Computed values

| Formula | Symmetry | Case | Functional | Remark | Volume [Å³/atom] | experiment |
|---|---|---|---|---|---|---|
| In₂Al₅As₄Bi₃ | R3m, #160 | +0.8% [11̄00] uniaxial strain | PBEsol | - | 28.1 | - |
| chalcopyrite MgSnP₂ | - | - | PBEsol | - | 24.8 | - |
| Fr₂KLuI₆ (francium potassium lutetium iodide) | Fm3̄m, #225 | - | PET-MAD-S 1.6 (machine-learned potential) | - | 50.6 | - |
| Ta-Ru-Co compound TaRu₂Co | P4/mmm, #123 | - | PET-OMat-S (machine-learned potential) | - | 13.9 | - |
| Pd-Pt compound PdPt | C2/m, #12 | - | r²SCAN+D3(BJ) | - | 14.8 | - |
| Cd₃Zn₃SeTe₅ | P3m1, #156 | - | r2SCAN | - | 30.8 | - |
| RbAlAsH | P3m1, #156 | - | PBEsol | - | 22.5 | - |
| Hf₂SnS₂Se₄ | P3m1, #156 | +3% equibiaxial strain in (0001) | r²SCAN+D3(BJ) | - | 25.6 | - |
| Cs₂MgH₄ (cesium magnesium hydride) | I4/mmm, #139 | - | r2SCAN | - | 19.5 | Cs2MgH4 (Pnma): volume 23.59 Å³/atom (diffraction) |
| Ba₂ZrTaO₆ (barium zirconium tantalum oxide) | Fm3̄m, #225 | - | r2SCAN | - | 14.3 | - |
| Nb-V compound Nb₅V | Cmmm, #65 | - | HSE12+SOC | doubtful: it relaxed to a cell whose proportions differ from the given one's by over 8% | 17.1 | - |
| RbKNb₂O₆ (rubidium potassium niobium oxide) | R3m, #160 | - | MACE-MPA-0 (machine-learned potential) | - | 14.1 | - |
| Ba-Mg-Ga compound BaMgGa₃ | F222, #22 | - | MACE-MPA-0 (machine-learned potential) | - | 24.4 | - |
| AlSiCN | P3m1 | -1.6% uniaxial strain along [11-20] | AM05 | - | 10.3 | - |
| Zn₃PCl₃ | Pm, #6 | - | r²SCAN+SOC | - | 24.1 | - |
| CaSiTeO₆ | P6̄c2, #188 | +3% [0001] uniaxial strain | PBEsol | - | 12.2 | - |
| Mg-Zn-Al compound MgZnAl | P6̄2m, #189 | - | r2SCAN | - | 17.5 | - |
| Ti₂SbP | P6₃/mmc, #194 | - | optB86b-vdW | - | 17.9 | - |
| La₃P₂O | Immm, #71 | - | MACE-MPA-0 (machine-learned potential) | - | 23.9 | - |
| spinel ZnGa2O4 | Fd-3m | -1.5% uniaxial strain along [111] | r²SCAN+D3(BJ)-ATM | - | 10.2 | - |
| α-quartz SiO₂ | P3₂21, #154 | +0.5% [0001] uniaxial strain | GAM | - | 13.1 | unstrained SiO2 (P3221): volume 12.58 Å³/atom (298 K, diffraction) |
| antiperovskite Ba₃SnO | - | - | PBEsol | - | 31.3 | volume 32.34 Å³/atom (diffraction) |
| LuTaN2O | Pmc21 | - | r²SCAN+rVV10 | - | 12.3 | - |
| Nb₂CuCS₂ | P3m1, #156 | - | TM | - | 14.4 | - |
| LuHAt₂ | P6₃/mmc, #194 | - | PET-MAD-S 1.6+D3(BJ) (machine-learned potential) | - | 26.8 | - |
| In₇Sb₂ (indium antimonide) | P3̄1m, #162 | - | HSE06 | - | 27.0 | - |
| Na2YAgI5Br | P1 | - | HSE06 | - | 39.0 | - |
| BAl₄As₄Sb | Imm2, #44 | - | PBEsol | - | 22.0 | - |
| BaCu₂S₂ (barium copper sulfide) | I4₁/amd, #141 | -3% equibiaxial strain in (001) | PBEsol | - | 23.0 | unstrained BaCu2S2 (Pnma): volume 19.67 Å³/atom (diffraction) |
| CsLuScF₇ (cesium lutetium scandium fluoride) | Amm2, #38 | - | SOGGA | - | 15.7 | - |
| ScGa₂AlN₄ (scandium gallium aluminum nitride) | Pmm2, #25 | - | PBEsol | - | 11.8 | - |
| Ta-Li compound Ta₂Li | P2₁/m, #11 | P = 5 GPa | r²SCAN+SOC | - | 16.8 | - |